First-principles data

Crystal, Space group, Case, Theory, Result, experiment
ZnInAsSe, #160, ε_biax = -1% in the (0001) plane, HSE, a-axis lattice constant 4.159 Å; unit cell dimension c 20.54 Å; density 5.409 g cm⁻³; average nearest-neighbor distance ⟨d_NN⟩ 2.500 Å; distance from arsenic to the closest atom in its first coordination shell 2.446 Å; longest As–neighbour distance in the first coordination sphere 2.571 Å, -
ZrTiTe4, C2/m, -, r2SCAN+D3(BJ), a-axis lattice constant 14.87 Å; b lattice parameter 3.879 Å; unit cell dimension c 6.744 Å; density 6.205 g cm⁻³; average nearest-neighbor distance ⟨d_NN⟩ 2.807 Å; β (conventional cell) 116.7 °, -
ordered GeS1.5Se0.5, #1, -, r2SCAN+D3(BJ), a-axis lattice constant 5.878 Å; b lattice parameter 5.930 Å; unit cell dimension c 6.417 Å; density 3.313 g cm⁻³; average nearest-neighbor distance ⟨d_NN⟩ 2.252 Å; mean Ge–neighbor distance (4 nearest neighbors) 2.263 Å, -
Al2O3, P63/mmc, at 8 GPa, r²SCAN, a-axis lattice constant 2.978 Å; unit cell dimension c 11.37 Å; density 3.877 g cm⁻³; average nearest-neighbor distance ⟨d_NN⟩ 1.844 Å; distance from aluminum to the closest atom in its first coordination shell 1.720 Å; longest Al–neighbour distance in the first coordination sphere 1.955 Å, "Al2O3 (χ, P63/mmc) at ambient pressure: a = 5.63 Å, density 3.35 g/cm³"
AcHgO6I, #149, ε_biax = -3% in the (0001) plane, r²SCAN, a-axis lattice constant 5.475 Å; unit cell dimension c 5.322 Å; density 7.819 g cm⁻³; average nearest-neighbor distance ⟨d_NN⟩ 1.997 Å; distance from mercury to the closest atom in its first coordination shell 2.307 Å; longest Hg–neighbour distance in the first coordination sphere 2.307 Å, -
Fe2P2O7, C2/m, -, r²SCAN, a-axis lattice constant 6.528 Å; b lattice parameter 8.018 Å; unit cell dimension c 4.701 Å; density 3.930 g cm⁻³; average nearest-neighbor distance ⟨d_NN⟩ 1.620 Å; β (conventional cell) 101.3 °, -
Sr3PdAs4, #71, -, r²SCAN, a-axis lattice constant 4.785 Å; b lattice parameter 5.825 Å; unit cell dimension c 15.65 Å; density 5.092 g cm⁻³; average nearest-neighbor distance ⟨d_NN⟩ 2.753 Å, -
Pt2NiAl3, R3m, -, r²SCAN, a-axis lattice constant 4.048 Å; unit cell dimension c 20.86 Å; density 8.915 g cm⁻³; average nearest-neighbor distance ⟨d_NN⟩ 2.500 Å; distance from platinum to the closest atom in its first coordination shell 2.481 Å; longest Pt–neighbour distance in the first coordination sphere 2.599 Å, -
YAgS2, #10, -, r²SCAN, a-axis lattice constant 6.670 Å; b lattice parameter 4.029 Å; unit cell dimension c 6.958 Å; density 4.635 g cm⁻³; average nearest-neighbor distance ⟨d_NN⟩ 2.571 Å; β (conventional cell) 91.57 °, -
Hf2Pd3Ag, #99, -0.5% uniaxial deformation along [001], r²SCAN, a-axis lattice constant 3.450 Å; unit cell dimension c 8.652 Å; density 12.64 g cm⁻³; average nearest-neighbor distance ⟨d_NN⟩ 2.789 Å; distance from hafnium to the closest atom in its first coordination shell 2.747 Å; longest Hf–neighbour distance in the first coordination sphere 3.023 Å, -
barium indate, #12, -, r²SCAN, a-axis lattice constant 11.83 Å; b lattice parameter 4.346 Å; unit cell dimension c 6.357 Å; density 6.279 g cm⁻³; average nearest-neighbor distance ⟨d_NN⟩ 2.198 Å; β (conventional cell) 109.0 °, -
CaNi3Al2, #191, at a pressure of 2 GPa, r²SCAN, a-axis lattice constant 5.204 Å; unit cell dimension c 3.744 Å; density 5.108 g cm⁻³; average nearest-neighbor distance ⟨d_NN⟩ 2.501 Å; distance from nickel to the closest atom in its first coordination shell 2.400 Å; longest Ni–neighbour distance in the first coordination sphere 2.602 Å, -
monoclinic lanthanum niobate, -, -, r²SCAN, a-axis lattice constant 7.399 Å; b lattice parameter 11.56 Å; unit cell dimension c 5.240 Å; density 5.853 g cm⁻³; average nearest-neighbor distance ⟨d_NN⟩ 1.973 Å; β (conventional cell) 131.5 °, "a = 5.558, b = 11.529, c = 5.201 Å (monoclinic fergusonite, 300 K, I2/a setting, powder XRD, on the paper's own axes), density 5.906 g/cm³ (monoclinic, powder, X-ray density, XRD unit cell)"
ordered Sr0.8Ca0.2S, #139, -, r²SCAN, a-axis lattice constant 4.233 Å; unit cell dimension c 29.86 Å; density 3.420 g cm⁻³; average nearest-neighbor distance ⟨d_NN⟩ 2.945 Å, -
PdPt2Sb2, #166, -, r²SCAN, a-axis lattice constant 4.028 Å; unit cell dimension c 21.28 Å; density 12.33 g cm⁻³; average nearest-neighbor distance ⟨d_NN⟩ 2.654 Å, -
ordered TiMo0.5W0.5Ge2Si2, #21, -, r²SCAN, a-axis lattice constant 8.525 Å; b lattice parameter 8.643 Å; unit cell dimension c 4.747 Å; density 7.391 g cm⁻³; average nearest-neighbor distance ⟨d_NN⟩ 2.542 Å, -
CaPb3, #221, -, r²SCAN, a-axis lattice constant 4.920 Å; density 9.228 g cm⁻³; average nearest-neighbor distance ⟨d_NN⟩ 3.479 Å; mean Ca–neighbor distance (12 nearest neighbors) 3.479 Å, a = 4.89 Å (L1_2)
ordered Hg0.125Zn0.875S0.5Se0.5, #156, -, r²SCAN, a-axis lattice constant 3.937 Å; unit cell dimension c 26.05 Å; density 5.236 g cm⁻³; average nearest-neighbor distance ⟨d_NN⟩ 2.387 Å, -
BaMg2AgZn, #107, -, r²SCAN, a-axis lattice constant 4.596 Å; unit cell dimension c 12.45 Å; density 4.537 g cm⁻³; average nearest-neighbor distance ⟨d_NN⟩ 2.972 Å, -
kesterite Ag2ZnSnTe4, -, ε_biax = +2.25% in the (001) plane, r²SCAN, a-axis lattice constant 6.574 Å; unit cell dimension c 12.08 Å; density 5.792 g cm⁻³; average nearest-neighbor distance ⟨d_NN⟩ 2.717 Å; distance from tellurium to the closest atom in its first coordination shell 2.661 Å; longest Te–neighbour distance in the first coordination sphere 2.824 Å, -
MgHfPd2, P4/mmm, -, GGA-PBEsol, a-axis lattice constant 3.259 Å; unit cell dimension c 6.438 Å; density 10.10 g cm⁻³; average nearest-neighbor distance ⟨d_NN⟩ 2.796 Å, -
rubidium chloride, #194, -, HSE, a-axis lattice constant 4.595 Å; unit cell dimension c 8.080 Å; density 2.718 g cm⁻³; average nearest-neighbor distance ⟨d_NN⟩ 3.334 Å; mean Cl–neighbor distance (6 nearest neighbors) 3.334 Å, "RbCl (cubic, Fm-3m): density 2800 kg/m³ (298 K)"
stannite-type CZTS, -, -, r²SCAN, a-axis lattice constant 5.404 Å; unit cell dimension c 10.85 Å; density 4.604 g cm⁻³; average nearest-neighbor distance ⟨d_NN⟩ 2.320 Å; distance from zinc to the closest atom in its first coordination shell 2.348 Å; longest Zn–neighbour distance in the first coordination sphere 2.348 Å, "a = 5.434, c = 10.856 Å (single crystal, single-crystal diffraction), density 4.54 g/cm³ (kesterite, powder, measured density, not X-ray, direct density measurement)"
AgAlO2, P63/mmc, -, r²SCAN, a-axis lattice constant 2.879 Å; unit cell dimension c 12.25 Å; density 6.298 g cm⁻³; average nearest-neighbor distance ⟨d_NN⟩ 1.965 Å; distance from silver to the closest atom in its first coordination shell 2.110 Å; longest Ag–neighbour distance in the first coordination sphere 2.110 Å, "a = 2.896, c = 12.219 Å (2H, single crystal, X-ray diffraction)"